Calculated properties

MACE-MPA-0 (machine-learned potential) gives Pt2V (I41/amd) an average volume per atom of 14.8 Å3/atom. As measured, Pt2V (Immm) has a volume of 14.39 Å³/atom (diffraction).
mBEEF gives Ge2BiSbTe6 (Cm) a DOS within ~0.2 eV of EF of 0.327 states/eV per atom.
v2-sregTM gives NiGeF4 (Pmn21) a maximum spin magnetic moment on a single atom of 1.732 Bohr magnetons.
SevenNet-0 (machine-learned potential) gives Ag7Cu (C2/m) a Hill-averaged shear modulus GH of 16.95 GPa, an aggregate Young's modulus Y (VRH) of 47.91 GPa, a polycrystalline Poisson's ratio ν (Hill average) of 0.414, a vL (polycrystal) of 3.430 km s⁻¹, a polycrystalline transverse sound velocity of 1.316 km s⁻¹ and a Debye temperature derived from elastic moduli of 171.6 K.
hybrid DFT (HSE06) gives La3CeCu2O8 (Amm2) (at 2 GPa) a theoretical VBM–CBM gap of 0.00 eV.
DD-r²SCANH predicts that Cs2PdF3I (Amm2) has a theoretical Eg (direct) of 4.139 eV.
vdW-DF gives C12H8AgN5Se3 (C2) a hole effective mass (harmonic mean over directions) of 0.538 m0.
hybrid DFT (HSE06) predicts that HgMgS2 (P3m1) has a mass density of 4.934 g/cm3, an average nearest-neighbor distance ⟨dNN⟩ of 2.486 angstrom, a length of lattice vector a of 4.111 angstrom, a c-axis length of 6.647 angstrom and an average distance from the Hg site to its 4 nearest neighbors of 2.549 angstrom.
DFT (r2SCAN) gives Cu2Pd6B (Fm-3m) (+3% (001) biaxial strain, out-of-plane dimension fixed) a DOS within ~0.2 eV of EF of 0.459 states/eV per atom and a mean in-plane stress σ∥ (positive = tensile) of 8.904 GPa.
DFT-PBEsol predicts that Al5Co4Ta (P4/mmm) (+1% (001) biaxial strain, out-of-plane dimension fixed) has a DOS within ~0.2 eV of EF of 0.513 states/eV per atom, a strain energy Es of 3.363 meV per atom and a mean in-plane stress σ∥ (positive = tensile) of 4.168 GPa.
DFT (r2SCAN) predicts that Cu2Pt3Ba (P6/mmm) ([0001] axis strained uniaxially by -1.2%) has an average volume per atom of 18.0 Å3/atom.
DFT (r2SCAN) gives V5Ba5O14 (P-3m1) (+0.5% (0001) biaxial strain) a length of lattice vector a of 5.803 angstrom, a c-axis length of 12.01 angstrom, a mass density of 5.524 g/cm3, an average nearest-neighbor distance ⟨dNN⟩ of 2.038 angstrom, a shortest O–neighbor distance in the first coordination shell of 1.701 angstrom and a first-shell O bond distance (max.) of 2.009 angstrom. Measurements on unstrained V5Ba5O14 (P-3m1) find a = 5.78, c = 11.897 Å (powder, Guinier XRD).
DD-RSH-CAM predicts that monochlorosilane (Cmc21) has a theoretical Eg (direct) of 9.460 eV.
HSE12 predicts that Sn2SeTe (Pmn21) has a theoretical VBM–CBM gap of 0.93 eV.
hybrid DFT (HSE06) predicts that ε-dititanium nitride (P42/mnm) (+2.4% (100) biaxial strain, out-of-plane dimension fixed) has a theoretical VBM–CBM gap of 0.00 eV.
DFT-PBEsol gives MnAu2Sn (Fm-3m) (+1.5% uniaxial strain along [111]) a μ_orb of the most magnetic element of -0.006 Bohr magnetons, a strain energy Es of 0.791 meV per atom and a tension-positive uniaxial stress of 0.989 GPa.
AM05 predicts that MgTaPt2 (Fm-3m) (remark: doubtful: it includes the strain energy of another functional's geometry) has a ΔHf of -0.56 eV per atom.
PET-OMat-S (machine-learned potential) gives Ti4PbZnN2 (P-6m2) (remark: doubtful: it includes the strain energy of another functional's geometry) a ΔHf of -0.98 eV per atom.
DFT-PBEsol gives Al3Ir4Fe (P4/mmm) an average volume per atom of 13.3 Å3/atom.
PBEsol+DMFT gives RhMnSe4 (C2/m) a largest long-lived d-shell local moment in the paramagnetic state of 3.099 Bohr magnetons and a maximum short-time (τ = 0) d-shell moment of 3.348 Bohr magnetons.
SevenNet-l3i5 (machine-learned potential) gives RuGe3O8 (Immm) a bulk elastic modulus of 212 GPa.
DFT (r2SCAN) gives MnRu4Sn3 (I4/mmm) a bulk elastic modulus of 195 GPa.
HLE17 gives C6H7NO3 (P21/m) (remark: doubtful) a hole effective mass (harmonic mean over directions) of 3.301 m0.
DFT (r2SCAN) predicts that Pb3Si13 (R3m) has a length of lattice vector a of 4.022 angstrom, a c-axis length of 79.65 angstrom, a mass density of 4.405 g/cm3, an average nearest-neighbor distance ⟨dNN⟩ of 2.402 angstrom, a shortest Pb–neighbor distance in the first coordination shell of 2.564 angstrom and a first-shell Pb bond distance (max.) of 2.663 angstrom.